Simulation summary

## Na2La2Si3O10 (I4/mmm)
PBE0 results
computed largest energy gap near the Fermi level: 5.188 eV
computed energy gap between occupied and unoccupied states: 5.188 eV

## ordered Sc0.5In0.5N (P-1), neutral scandium-site vacancy (V(Sc)) (site 2 of 2), supercell size: 24 atoms
PBEsol results
remark: doubtful: it relaxed to a cell whose proportions differ from the given one's by over 8%
computed largest energy gap near the Fermi level: 1.400 eV
computed energy gap between occupied and unoccupied states: 0.000 eV

## InTe, 2D sheet
HSE06+D3(BJ) results
computed largest energy gap near the Fermi level: 2.385 eV
computed energy gap between occupied and unoccupied states: 2.385 eV

## InS, germanium-on-indium substitution (Ge(In)) in a sheet, doped with 25% germanium
r2SCAN results
computed largest energy gap near the Fermi level: 0.438 eV
computed energy gap between occupied and unoccupied states: 0.000 eV

## ordered MgSn0.5Ge0.5O3 (R3), indium-on-tin substitution (In(Sn)), 1 of 4 replaced
PBE results
computed largest energy gap near the Fermi level: 2.349 eV
computed energy gap between occupied and unoccupied states: 0.000 eV

## Ga3Al4As7 (Cm), neutral Al-on-Ga antisite (site 1 of 3), 42-atom cell
PBE results
computed largest energy gap near the Fermi level: 0.869 eV
computed energy gap between occupied and unoccupied states: 0.869 eV

## Li3NbS4 (P-43m)
r2SCAN results
computed largest energy gap near the Fermi level: 3.136 eV
computed energy gap between occupied and unoccupied states: 3.136 eV

## 3C-SiC (F-43m), neutral C-on-Si antisite, 54-atom cell
r2SCAN results
computed largest energy gap near the Fermi level: 1.717 eV
computed energy gap between occupied and unoccupied states: 1.717 eV
measured: undoped SiC (3C, F-43m): band gap = 2.2 eV (298 K)

## CdZnS2 (P3m1)
HSE06@PBE results
computed largest energy gap near the Fermi level: 2.429 eV
computed energy gap between occupied and unoccupied states: 2.429 eV

## ordered Ge0.25Si0.75O2 (C2/m), nitrogen-on-oxygen substitution (N(O)) (site 1 of 3), doped with 12.5% nitrogen
HSE06 results
computed largest energy gap near the Fermi level: 2.565 eV
computed energy gap between occupied and unoccupied states: 2.512 eV
total magnetic moment per cell: 1 μB
maximum site-projected spin moment: 0.605 μB

## ordered W0.25Mo0.75S2 (P-6m2), bromine-on-sulfur substitution (Br(S)) (site 1 of 4), doped with 4.17% bromine
PBE+D3(BJ) results
computed largest energy gap near the Fermi level: 0.290 eV
computed energy gap between occupied and unoccupied states: 0.000 eV

## pyrargyrite Ag3SbS3 (R3c)
mBJ results
computed largest energy gap near the Fermi level: 0.737 eV
computed energy gap between occupied and unoccupied states: 0.737 eV
measured: band gap = 1.77 eV (single crystal, thermal gap from intrinsic conductivity, conductivity vs temperature)

## ferroelectric NaNO2, tungsten-on-sodium substitution (W(Na)), 1 of 8 replaced
HSE06@PBE results
computed largest energy gap near the Fermi level: 2.002 eV
computed energy gap between occupied and unoccupied states: 0.828 eV
total magnetic moment per cell: 0.999 μB
maximum site-projected spin moment: 0.061 μB
measured: undoped NaNO2 (Imm2): optical gap = 3.14 eV (293.15 K, optical absorption edge)

## Sn3SSe5 (P3m1), neutral sulfur-on-selenium antisite (S(Se)) (site 2 of 5), supercell size: 36 atoms
LDA results
computed largest energy gap near the Fermi level: 0.351 eV
computed energy gap between occupied and unoccupied states: 0.351 eV
measured: undoped Sn3SSe5 (alloy, P-3m1): optical gap = 1.41 eV (300 K, piezoreflectance)

## Ge5SiN8 (I-4), In substituting for Ge (site 2 of 2), 1 in 10
PBEsol results
computed largest energy gap near the Fermi level: 1.788 eV
computed energy gap between occupied and unoccupied states: 0.000 eV

## ordered Ga0.5In0.5N (P3m1), lead-on-indium substitution (Pb(In)), 1 of 9 replaced
AM05 results
computed largest energy gap near the Fermi level: 0.278 eV
computed energy gap between occupied and unoccupied states: 0.000 eV
measured: Ga0.5In0.5N (alloy, wurtzite, P63mc): band gap = 1.75 eV (film, 295 K, optical absorption)